{"formula": "HgTe", "sg": "F-43m", "case": "-1.5% biaxial strain in the (001) plane", "xc": "Stillinger-Weber (force field)", "volume [Å³/atom]": 33.3, "experimental value": "unstrained HgTe (F-43m): volume = 33.85 Å³/atom (diffraction)"}
{"formula": "orthorhombic CaCo2SiP", "sg": "No. 42", "xc": "rev-vdW-DF2", "computed band gap [eV]": 0.00}
{"formula": "rhombohedral nickel(II) oxide (NiO)", "sg": "No. 166", "case": "-3% axial strain in the [1-100] direction", "xc": "PBEsol+U", "highest zone-centre vibration of the computed cell [cm⁻¹]": 560.8, "largest spin moment on one atom [μB]": 1.723, "energy relative to the unstrained cell [meV/atom]": 6.750, "uniaxial stress, positive in tension [GPa]": -8.074, "experimental value": "unstrained NiO (NaCl type, rhombohedrally distorted, R-3m): ordered moment = 1.8 μB (for Ni)"}
{"formula": "hcp Ru", "sg": "P63/mmc", "case": "+2% uniaxial strain along [1-100], other dimensions held", "xc": "EAM (force field)", "remark": "without LO-TO splitting", "highest zone-center phonon [cm-1]": 327}
{"formula": "tetragonal CuZn2GaTe4", "sg": "No. 121", "xc": "Hartree-Fock", "lowest optical phonon at the zone centre (negative if imaginary) [cm⁻¹]": 59.59}
{"formula": "Bi2SnSe5", "sg": "P1", "xc": "TM", "electron effective mass [m_e]": 0.55}
{"formula": "triclinic Mg4Sn3GeSb8", "sg": "No. 1", "xc": "GGA-PBEsol", "computed smallest direct gap [eV]": 0.354}
{"formula": "rhombohedral In2Al3As3P2", "sg": "No. 160", "case": "biaxial ε∥ = +1%, (0001) plane", "xc": "GGA-PBEsol", "remark": "doubtful", "mean electronic relative permittivity": 10.36, "long-wavelength refractive index (mean over directions)": 3.218}
{"formula": "tetragonal ScGaAlN3", "sg": "No. 107", "case": "biaxial ε∥ = +3%, (110) plane", "xc": "PBE0", "computed band gap [eV]": 2.80}
{"formula": "cubic Pd2AgAs", "sg": "No. 225", "case": "at the lattice parameters of Pd2AgSb", "xc": "HSE", "density of states within about 0.2 eV of the Fermi level [states/eV per atom]": 0.337, "mean Fermi velocity [10⁵ m/s]": 8.163}
{"formula": "orthorhombic TaGe", "sg": "No. 43", "xc": "GGA-PBEsol", "volume [Å³/atom]": 17.5}
{"formula": "monoclinic YInSc2Al2N6", "sg": "No. 8", "xc": "HSE", "volume [Å³/atom]": 11.1}
{"formula": "rhombohedral Li4ZnN2", "sg": "No. 166", "xc": "vdW-DF2", "formation energy [eV/atom]": -0.60}
{"formula": "trigonal RuAu", "sg": "No. 164", "xc": "PET-OMAD-S (machine-learned potential)", "bulk modulus [GPa]": 212}
{"formula": "tetragonal Hg4ZnS5", "sg": "No. 119", "case": "-0.5% axial strain in the [100] direction", "xc": "HSE", "volume [Å³/atom]": 24.6}
{"formula": "NaZnCdAlSe3S", "sg": "P1", "xc": "r²SCAN0", "volume [Å³/atom]": 24.8}
{"formula": "NbIn3", "sg": "I4/mmm", "xc": "optB86b-vdW", "volume [Å³/atom]": 20.8}
{"formula": "trigonal WZrS2Se2", "sg": "No. 156", "case": "biaxial ε∥ = +1.6%, (0001) plane", "xc": "rVV10", "remark": "without LO-TO splitting", "highest zone-center phonon [cm-1]": 358}
{"formula": "tetragonal MoIr", "sg": "No. 123", "xc": "PET-OMat-S (machine-learned potential)", "remark": "without LO-TO splitting", "highest zone-center phonon [cm-1]": 157}
{"formula": "tetragonal IrRh2Ga3", "sg": "No. 123", "xc": "LDA (VWN)", "computed band gap [eV]": 0.00}
{"formula": "tetragonal Nb2Pd", "sg": "No. 129", "case": "at the lattice parameters of V2Pd", "xc": "MS-B86bl", "computed band gap [eV]": 0.00}
{"formula": "hexagonal boron nitride", "case": "-0.5% axial strain in the [11-20] direction", "xc": "rev-vdW-DF2", "computed band gap [eV]": 4.11, "experimental value": "unstrained BN (hexagonal, P63/mmc): band gap = 6.4 eV (approximate)"}
{"formula": "rhombohedral ScAlN2", "sg": "No. 160", "xc": "r²SCAN", "lowest optical phonon at the zone centre (negative if imaginary) [cm⁻¹]": 173.2, "mean lattice thermal conductivity at 300 K [W/(m K)]": 80.89, "lattice thermal conductivity across the c axis at 300 K [W/(m K)]": 94.16, "lattice thermal conductivity along the c axis at 300 K [W/(m K)]": 54.35, "mean lattice thermal conductivity at 300 K with a single isotope of each element [W/(m K)]": 80.95}
{"formula": "LiNbO3-type magnesium metatitanate", "sg": "No. 161", "xc": "HISS", "elastic constant C44 [GPa]": 90.37, "Poisson's ratio (Hill average)": 0.274, "longitudinal speed of sound in a polycrystal [km/s]": 9.058, "transverse speed of sound in a polycrystal [km/s]": 5.051, "elastic Debye temperature [K]": 777.3, "experimental value": "MgTiO3 (R-3): Debye temperature = 687 K (from elastic constants, from the density and sound velocities measured by Liebermann); MgTiO3 (ilmenite structure, R-3): longitudinal speed of sound = 8.38 km/s (polycrystal), transverse speed of sound = 4.49 km/s (polycrystal)"}